Simulation summary

ZrWN2 (P-6) by DFT-HSE06 → near-Fermi-level density of states (DOS, window half-width ≈ 0.4 eV) 0.135 states/eV per atom
GaBNP (Pmc2₁, orthorhombic), -3.6% uniaxial strain along [100], other dimensions held by DFT-r2SCAN → mean nearest-neighbour distance 1.781 Å, minimum distance from B to its nearest neighbors 1.601 Å, largest B–ligand distance in the first coordination shell 1.665 Å
BeMg₃S₂Te₂ (R3m, rhombohedral) by AK13 → theoretical band gap 3.62 eV
BaO (P63/mmc) by DFT-r2SCAN → lowest optical-branch frequency at the BZ center (negative for an imaginary mode) 78.11 cm-1, lattice contribution to the thermal conductivity normal to the c axis at 300 K 5.773 W/m·K, lattice thermal conductivity κL along c at 300 K 8.856 W/m·K [experiment: BaO (Fm-3m): thermal conductivity 2.3 W/(m K) (300 K), thermal conductivity 3 W/(m K) (300 K, experimental value quoted from Landolt-Börnstein)]
Fe₅CoTe₆ (R-3, rhombohedral) by PBEsol+SOC → magnetic moment per atom 1.08 μ_B/atom
BaCuSn (P-6m2, hexagonal), on the lattice of BaAuSn by DFT-PBEsol (remark: without LO-TO splitting) → highest-frequency Γ mode without LO–TO splitting 120 cm-1
Cu₃PO₄ (P-3m1, trigonal) by HSE06+D3(BJ) → theoretical band gap 1.90 eV
MgGeP₂O₈ (C2/m, monoclinic), +2% uniaxial strain along [001], other dimensions held by r²SCAN-L → ΔE vs. the undeformed cell 1.221 meV per atom, uniaxial normal stress (compression negative) 2.495 GPa
K₂PdO₃ (C2/m, monoclinic) by DFT-r2SCAN (remark: doubtful) → average ε∞ 5.923, n_avg (long-wavelength limit, mean over directions) 2.434
MgSnS₃ (R-3, rhombohedral) by r²SCAN+D3(BJ) → mass per unit volume 3.828 g/cc, mean nearest-neighbour distance 2.520 Å, lattice constant a 6.429 Å, lattice parameter c 17.39 Å, mean bond length between the Mg site and its 3 nearest neighbours 2.521 Å
GaAl3N4 (Cm) by PET-OMAD-S (machine-learned potential) → arithmetic mean of the Voigt and Reuss shear moduli 110.2 GPa, VRH Young's modulus 277.4 GPa, Poisson's ratio (Voigt–Reuss–Hill average) 0.258, estimated Vickers hardness (empirical correlation) 16.64 GPa, polycrystalline P-wave velocity 9.185 km s⁻¹, shear sound speed (polycrystalline) 5.243 km s⁻¹
Pd₄GeSi (P4/mmm, tetragonal) by r²SCAN+SOC → ΔHf -0.54 eV/atom
BaAg2SnS4 (I222), -2.4% uniaxial strain along [010] by DFT-PBEsol → lowest optical-branch frequency at the BZ center (negative for an imaginary mode) 44.22 cm-1
SnN₂ (Pa-3, cubic) by DFT-r2SCAN → theoretical smallest valence-to-conduction band gap at the same k-point 1.850 eV
Ba₃Mn₂O₅ (Immm, orthorhombic) by CHGNet 0.3.0 (machine-learned potential) (remark: not the ground state; doubtful: it relaxed to a cell whose proportions differ from the given one's by over 8%) → arithmetic mean of the Voigt and Reuss shear moduli 27.63 GPa, VRH Young's modulus 73.00 GPa, Poisson's ratio (Voigt–Reuss–Hill average) 0.321, polycrystalline P-wave velocity 4.337 km s⁻¹, shear sound speed (polycrystalline) 2.227 km s⁻¹, elastic-constant Debye temperature TD 283.7 K
CaMg₅Se₆ (C2/m, monoclinic), at 8 GPa by HSE06+BSE → refractive index n at 589 nm with electron-hole interaction 2.658
CdCu₂Zn₄ (I4/mmm, tetragonal) by DFT-PBEsol → lowest optical-branch frequency at the BZ center (negative for an imaginary mode) 65.73 cm-1
BaCa₃Sn₂Bi₂ (Fmmm, orthorhombic) by DFT-PBEsol → bulk modulus 38 GPa
MgCd₅S₂Te₄ (P3m1, trigonal) by HISS → conduction-band effective mass 0.16 m_0
Pb₂AlTaO₆ (Fm-3m, cubic) by PBEsol+SOC → theoretical smallest valence-to-conduction band gap at the same k-point 2.457 eV
Ir₂InGa (P4/mmm, tetragonal) by MACE-MPA-0 (machine-learned potential) → volume per atom 15.6 A^3/atom
PtPdAgIn (Pmmm, orthorhombic) by HSEsol → theoretical band gap 0.00 eV
2H-AlN, +1% uniaxial strain along [0001] by LDA (VWN) → theoretical smallest valence-to-conduction band gap at the same k-point 4.278 eV [experiment: unstrained AlN (hexagonal, P63mc): band gap 6.28 eV (0 K)]
K2CdGeS4 (I-4) by DFT-HSE06 → theoretical smallest valence-to-conduction band gap at the same k-point 3.371 eV